First-principles data

Q: What does HISS give for NaMoIn2F6 [Fm-3m]?
A: The mean atomic volume is 16.3 Å3/atom.

Q: What does vdW-DF2 give for WAl [Fd-3m]?
A: The mean atomic volume is 16.0 Å3/atom.

Task: estimate the HSE06 hybrid DFT result for Cs2NaInF6 [Fm-3m].
Answer: mean atomic volume 18.1 Å3/atom
In the lab, it shows a volume of 17.65 Å³/atom (diffraction).

Q: What does r2SCAN meta-GGA give for NbNiRhAl3 [I4/mmm]?
A: The mean atomic volume is 13.9 Å3/atom.

Task: estimate the r2SCAN meta-GGA result for GaAlP2 [P-4m2] (at 1.5 GPa).
Answer: mean atomic volume 20.0 Å3/atom

Task: estimate the DFT-LDA result for NaAg2BiBr3Cl3 [P1].
Answer: mean atomic volume 25.9 Å3/atom

Task: estimate the GGA-PBEsol result for MoWGe4 [Cmmm] (at 9 GPa).
Answer: mean atomic volume 14.2 Å3/atom

Task: estimate the r2SCAN meta-GGA result for Sc3Co2Sn [P4/mmm] (remark: doubtful: it relaxed to a cell whose proportions differ from the given one's by over 8%).
Answer: mean atomic volume 18.0 Å3/atom

Task: estimate the WC result for Cd2SeTe [I-42d].
Answer: mean atomic volume 30.8 Å3/atom

Task: estimate the HSE06 hybrid DFT result for CaIn2O4 [Cmcm] (+1.5% biaxial strain in the (100) plane).
Answer: mean atomic volume 12.9 Å3/atom

Task: estimate the HISS result for WMoRuNi [Pmmm].
Answer: mean atomic volume 13.5 Å3/atom

Q: What does r2SCAN meta-GGA give for Ti6Se5O [P-62m]?
A: The mean atomic volume is 15.9 Å3/atom.

Task: estimate the r2SCAN meta-GGA result for LaPtGa2Al [Imm2].
Answer: mean atomic volume 20.0 Å3/atom

Q: What does GGA-PBEsol give for MgCd2S2Se [I-4m2]?
A: The mean atomic volume is 25.1 Å3/atom.

Task: estimate the PET-OMat-S (machine-learned potential) result for ScAg4 [I4/m].
Answer: mean atomic volume 18.2 Å3/atom
Experiment gives it a volume of 17.58 Å³/atom (diffraction).

Q: What does HSE06 hybrid DFT give for MnFeB2 [Amm2] (+3% biaxial strain in the (001) plane)?
A: The mean atomic volume is 9.0 Å3/atom.

Q: What does r2SCAN meta-GGA give for CdAg2Zn [C2/m]?
A: The mean atomic volume is 17.2 Å3/atom.

Q: What does MACE-MPA-0+D3(BJ) (machine-learned potential) give for Pb3SnO6 [R-3] (+2% uniaxial strain along [11-20]) (remark: doubtful)?
A: The mean atomic volume is 14.7 Å3/atom.

Q: What does HSE03+SOC give for TiAuZnAl [F-43m]?
A: The mean atomic volume is 15.8 Å3/atom.

Task: estimate the GGA-PBEsol result for Al3NP2 [P3m1] (-2% biaxial strain in the (0001) plane).
Answer: mean atomic volume 16.3 Å3/atom

Task: estimate the DFT-LDA result for Zr3Ir2In3 [P-62m].
Answer: mean atomic volume 19.3 Å3/atom

Task: estimate the PBEsol+D3 result for Zn3SeTe2 [I-4m2].
Answer: mean atomic volume 25.2 Å3/atom

Q: What does MACE-MPA-0+D3(BJ) (machine-learned potential) give for Be2Zn3S4Se [I-4m2]?
A: The mean atomic volume is 17.9 Å3/atom.

Q: What does r2SCAN meta-GGA give for Zr5Zn [P-62m]?
A: The mean atomic volume is 21.8 Å3/atom.

Task: estimate the HSE06 hybrid DFT result for WC-type ZrTe (+1.6% biaxial strain in the (10-10) plane).
Answer: mean atomic volume 24.1 Å3/atom
In the lab, unstrained ZrTe (P-6m2) shows a volume of 23.68 Å³/atom (diffraction).

Task: estimate the r2SCAN meta-GGA result for ScPtBi [F-43m].
Answer: mean atomic volume 22.8 Å3/atom

Task: estimate the r2SCAN meta-GGA result for Pb5Si3 [Pm].
Answer: mean atomic volume 32.6 Å3/atom

Q: What does GGA-PBEsol give for half-Heusler MgPtSb (-1% biaxial strain in the (110) plane)?
A: The mean atomic volume is 20.4 Å3/atom.

Task: estimate the r2SCAN+SOC result for Ba2SbBr [R-3m].
Answer: mean atomic volume 42.8 Å3/atom

Q: What does DFT-LDA give for Sr2AgAuO4 [C2/m]?
A: The mean atomic volume is 14.8 Å3/atom.

Q: What does r2SCAN+D3(BJ) give for YLuGe2O7 [C2]?
A: The mean atomic volume is 13.7 Å3/atom.

Task: estimate the r2SCAN+SOC result for Sc2RuIn [P4/mmm].
Answer: mean atomic volume 19.4 Å3/atom
Measurements on it find a volume of 19.23 Å³/atom (293 K, diffraction).